Computed values

## ordered Cd0.5Hg0.5Se0.5Te0.5 (space group #160), (11-20) surface, 6.7 Å thin film
PET-OMat-S (machine-learned potential) results
γ_surf: 0.17 J m-2

## Hf4CrN5 (space group I4/m), P substituting for N (next to 2 Cr and 4 Hf), 1 in 15
DFT-PBEsol results
DOS within ~0.4 eV of EF: 0.375 states/eV per atom
spin polarisation in the vicinity of the Fermi level: 12.99 %
cell spin magnetic moment: 6.175 μ_B
maximum local spin moment: 2.204 μ_B

## ordered Sb2S0.5Se1.5Te (space group #8), isolated sheet, 2 layers thick
rev-vdW-DF2 results
remark: doubtful
average electron effective mass: 0.11 m₀

## GeSi2 (space group #164), neutral Si-on-Ge antisite defect (SiGe), biaxially strained by +1% in the (0001) plane ({111} in cubic notation), cell of 24 atoms
DFT-PBE results
calculated maximum gap around the Fermi energy: 0.580 eV
calculated HOMO-LUMO energy gap ΔEHL: 0.580 eV

## In3Ga3Se4Te2 (space group #8), isolated sheet, 2 layers thick
PBE+D3(BJ) results
average electron effective mass: 0.15 m₀

## SnSiO4 (space group P21212), (010) surface, 7.4 Å film
DFT (LDA) results
calculated Eg: 1.68 eV

## ordered Cd0.2Hg0.4Zn0.4Te (space group #8), (010) surface, 4.4 Å thin film
DFT (LDA) results
γ_surf: 0.28 J m-2

## TaSbNbAsO10 (space group #38)
DFT-PBE results
enthalpy of formation: -1.86 eV atom⁻¹

## B2AsSb (space group #160), (11-20) surface, 7.1 Å thin film
hybrid DFT (HSE06) results
ionization potential (IP): 5.41 eV

## BaAlBO3F2 (space group #190), substitutional La impurity at the Ba site (LaBa), doped with 25% lanthanum
DFT-PBEsol results
cell spin magnetic moment: 0.920 μ_B
maximum local spin moment: 0.398 μ_B

## TaWSi4 (space group #65), (010) surface, 8.0 Å thin film
DFT-PBE results
remark: doubtful: it includes the strain energy of another functional's geometry
γ_surf: 2.20 J m-2

## Mg8O7N (space group #69), two dopants in close proximity
SCAN results
cell spin magnetic moment: 2 μ_B
maximum local spin moment: 0.591 μ_B

## CsCl-type FeRh
DFT-PBE results
remark: doubtful: it includes the strain energy of another functional's geometry
enthalpy of formation: -0.02 eV atom⁻¹

## CaSnPb2 (space group #123), substitutional Sr impurity at the Ca site (SrCa), doped with 12.5% strontium
DFT (r2SCAN) results
remark: doubtful
DOS within ~0.4 eV of EF: 0.381 states/eV per atom

## Pb3SSe2 (space group #71)
HSE06@PBE results
calculated min. direct gap: 0.771 eV

## Ta3Ge2Si4 (space group C2)
MACE-MPA-0 (machine-learned potential) results
bulk elastic modulus: 223 GPa

## Fe2O3 (space group #167), (0001) surface, 6.6 Å thin film
WC results
E_vac − EF: 3.82 eV
experimental value: Fe2O3 (α, R-3c): work function 5.4 eV (single crystal, (0001) face, polished and annealed)

## tetradymite-type Sb2SeTe2, isolated sheet, 2 layers thick
PET-MAD-S 1.6+D3(BJ) (machine-learned potential) results
cleavage energy Ecl: 0.35 J m-2

## MnSb (space group #194), (11-20) surface, 8.0 Å thin film
rev-vdW-DF2 results
E_vac − EF: 4.51 eV

## NaSbSeTe (space group #160), (11-20) surface, 10.6 Å thin film
PBE+D3(BJ) results
ionization potential (IP): 4.59 eV

## ordered Hf0.5Zr0.5SiO4 (space group #119)
DFT-PBE results
calculated Eg: 4.85 eV

## Li2Sr2CTe (space group #31), (100) surface, 8.2 Å thin film
DFT (LDA) results
remark: doubtful: it includes the strain energy of another functional's geometry
γ_surf: 0.54 J m-2

## ordered Hf0.75Zr0.25S2 (space group #10)
HSE06@PBE results
calculated Eg: 1.69 eV

## TiPt8 (space group #139)
DFT-PBE results
volume per atom: 15.5 A^3/atom
experimental value: volume 14.96 Å³/atom (diffraction)

## CoNi3Ge2Si2 (space group #6)
SevenNet-l3i5 (machine-learned potential) results
G_Hill: 46.54 GPa
VRH-averaged elastic modulus E: 127.6 GPa

## BSbO4 (space group I41/amd)
HSE06@PBE results
calculated min. direct gap: 3.594 eV

## wurtzite BP (space group P63mc), (10-10) surface, 13.9 Å film
DFT (r2SCAN) results
conduction band minimum below the vacuum level: 4.42 eV

## Sc2TiRu3 (space group #164)
DFT-PBEsol results
Drude ħω_p (rms average over x, y and z): 6.323 eV
free-carrier plasma energy in the ab plane: 6.228 eV
ħω_p,c: 6.510 eV
mean ρ0 × λ over crystal directions: 7.934 10⁻¹⁶ Ω m²
in-plane ρ0 × λ (⊥ c): 8.158 10⁻¹⁶ Ω m²
c-axis resistivity–mean free path product: 7.522 10⁻¹⁶ Ω m²

## Sb2Te3 (space group #62), isolated sheet, 3 layers thick
r2SCAN+rVV10 results
conduction band minimum below the vacuum level: 4.25 eV

## AgCu3O2 (space group #64)
PBEsol+U+D3 results
directional harmonic mean hole mass ⟨1/mh*⟩⁻¹: 0.439 m₀

## ordered In0.75Al0.125Ga0.125N (space group #8)
DFT (LDA) results
E_mix (ref. In3GaN4 and In3AlN4, both Cm): 0.471 meV/atom

## ordered ZrSe1.5S0.5 (space group #4)
DFT (r2SCAN) results
ω_max(Γ) of the simulation cell: 280.1 cm⁻¹
E_mix (ref. ZrS2 and ZrSe2, both P21/c): 14.66 meV/atom